How well do first-principles methods describe K2Ge3As3 (Pnnm)?

Volume. Calculations give 27.03 Å³/atom with r²SCAN+rVV10. Measurements give 27.01 Å³/atom (100 K, diffraction).